Calculated properties

At the DFT (PBEsol) level, Ca12Al14O33 (I-4) (remark: without LO-TO splitting) shows a top optical phonon of 910 cm⁻¹.
According to PBE0, copper iron sulfide (CuFeS₂) (#122) (remark: without LO-TO splitting) has a top optical phonon of 358 cm⁻¹.
According to r²SCAN+D3, B1 ytterbium monotelluride (remark: without LO-TO splitting) has a top optical phonon of 123 cm⁻¹. When it is measured, the zone-centre TO phonon is 98 cm⁻¹ (IR).
According to DFT (PBE), rock-salt lithium hydride (remark: without LO-TO splitting) has a top optical phonon of 584 cm⁻¹. Experimentally, it has a highest zone-centre phonon of 590.4 cm⁻¹ (zone-centre TO phonon).
According to revTPSS, geikielite (magnesium metatitanate) (#148) (remark: without LO-TO splitting) has a top optical phonon of 698 cm⁻¹. In the lab, it shows a highest zone-centre phonon of 714 cm⁻¹ (powder, 293 K, Raman spectroscopy).
According to rev-vdW-DF2, NaCl-type silver(I) fluoride (remark: without LO-TO splitting) has a top optical phonon of 182 cm⁻¹. In experiments on it, the zone-centre TO phonon is 176 cm⁻¹ (low temperature).
According to PBE0, NaCl-type tin(II) telluride (remark: negative for an imaginary frequency, so the structure is unstable in this method; without LO-TO splitting) has a top optical phonon of -65 cm⁻¹. As measured, it has a zone-centre TO phonon of 3.2 meV (rock salt, 4 K).
At the RPBE level, hexagonal indium(III) nitride (remark: without LO-TO splitting) shows a top optical phonon of 525 cm⁻¹. Experimentally, InN (F-43m) has a highest zone-centre phonon of 457 cm⁻¹ (film, Raman scattering).